DFT results

Compound & Space group & Case & Method & Remark & Result & expt. \\
\hline
CuAl2-type Ta2Ni & I4/mcm & - & PBEsol & - & density of states within about 0.2 eV of the Fermi level 0.983 states/eV per atom & - \\
GaB2N2As & No. 156 & - & LDA & - & density 5.309 g/cm³; mean distance to the nearest neighbour 1.651 Å; lattice constant a 3.057 Å; lattice constant c 7.509 Å; mean distance from the As site to its 3 nearest neighbours 1.954 Å & - \\
Bi4S3Te3 & - & isolated sheet, +1.6% biaxial strain in its plane & PBEsol & - & energy relative to the unstrained cell 3.242 meV/atom; mean in-plane stress, positive in tension 1.218 N/m & - \\
Ti2NbVS8 & No. 47 & - & r2SCAN & - & net magnetic moment 0.12 μB per atom & - \\
Pb8C7Ge & P3m1 & at 4 GPa & rev-vdW-DF2 & - & density of states within about 0.4 eV of the Fermi level 0.200 states/eV per atom & - \\
potassium hexabromostannate(IV) (K2SnBr6) & No. 128 & - & HSE06@PBE & - & calculated smallest direct gap 2.639 eV & - \\
TiSiC2 & P3m1 & P3m1 order with 25% unlike pairs & PET-OMat-S (machine-learned potential) & - & energy relative to the P63mc order -58.23 meV/atom & - \\
Zn2SeTe & No. 6 & Pm order with 44% unlike pairs & PBEsol & - & calculated band gap 0.65 eV & ZnSe0.5Te0.5 (alloy, F-43m): band gap = 2.3 eV \\
KLaO2 & No. 166 & on the lattice of KGdO2 & r2SCAN & without LO-TO splitting & highest zone-center phonon frequency 473 cm⁻¹ & - \\
TaNbAs2 & No. 44 & +1.6% biaxial strain in the (100) plane & LAK & - & volume 18.4 Å³ per atom & - \\
Ti4STe7 & P3m1 & on the lattice of Mo4STe7 & rev-vdW-DF2 & - & mean distance to the nearest neighbour 2.698 Å; mean distance from the Ti site to its 6 nearest neighbours 2.716 Å & - \\
Mn3Ge & No. 223 & +2% uniaxial strain along [001] & PBEsol & - & density of states within about 0.2 eV of the Fermi level 1.430 states/eV per atom; spin polarisation near the Fermi level 41.17 %; largest spin moment on one atom 0.968 μB; energy relative to the unstrained cell 3.263 meV/atom; uniaxial stress, positive in tension 4.527 GPa & Mn3Ge (P63/mmc): ordered moment = 2.2 μB (for Mn, give or take 0.1, at 10 K, by polarised neutron diffraction, on a single crystal) \\
MoSeTe & No. 186 & - & LDA & - & hole mass (harmonic mean over directions) 0.945 m_e & - \\
Mg2ZnO3 & No. 164 & +2.4% biaxial strain in the (0001) plane & MACE-MPA-0 (machine-learned potential) & - & volume 10.2 Å³ per atom & - \\
SnSiO4 & Cmmm & +3.6% shear strain between [100] and [001] & HSE06@PBE & - & calculated smallest direct gap 3.651 eV & - \\
In3Al2P5 & R3m & - & r2SCAN & - & hole mass (harmonic mean over directions) 0.272 m_e & - \\
CuAu-ordered GaAlAs2 & - & -1.5% biaxial strain in the (001) plane & GW (G0W0 from LDA) & - & calculated band gap 1.38 eV & - \\
dinickel germanide (Ni2Ge) & No. 194 & at 4.5 GPa & TPSS & - & density of states within about 0.2 eV of the Fermi level 0.590 states/eV per atom & - \\
RhAl5 & No. 38 & +1.5% uniaxial strain along [010] & PBEsol & - & lattice constant a 4.420 Å; lattice constant b 3.007 Å; lattice constant c 13.75 Å; density 4.321 g/cm³; mean distance to the nearest neighbour 2.660 Å; shortest distance from Al to its first shell of neighbours 2.607 Å & - \\
Pt8Ge3Si5 & No. 6 & +0.5% biaxial strain in the (001) plane & PBE & - & density of states within about 0.4 eV of the Fermi level 0.271 states/eV per atom; energy relative to the unstrained cell 0.424 meV/atom; mean in-plane stress, positive in tension 1.143 GPa & - \\
hexagonal gallium mononitride & - & +2% biaxial strain in the (0001) plane, other dimensions held & r2SCAN & - & lowest optical phonon at the zone centre (negative if imaginary) 144.3 cm⁻¹; mean electronic relative permittivity 5.609; long-wavelength refractive index (mean over directions) 2.368 & unstrained GaN (hexagonal, P63mc): electronic permittivity = 5.35 (298 K); unstrained GaN (wurtzite, P63mc): refractive index = 2.3 (300 K) \\
Pb3NAs & No. 62 & - & PET-OMat-S (machine-learned potential) & doubtful: it relaxed to a cell whose proportions differ from the given one's by over 8% & lowest optical phonon at the zone centre (negative if imaginary) -174.4 cm⁻¹ & - \\
ilmenite cadmium metastannate & - & +1.5% uniaxial strain along [0001] & LDA & - & calculated band gap 1.18 eV & unstrained CdSnO3 (ilmenite, R-3): band gap = 3.07 eV \\
ThOs2Ge2 & No. 139 & - & SevenNet-0 (machine-learned potential) & - & formation energy -0.47 eV per atom & - \\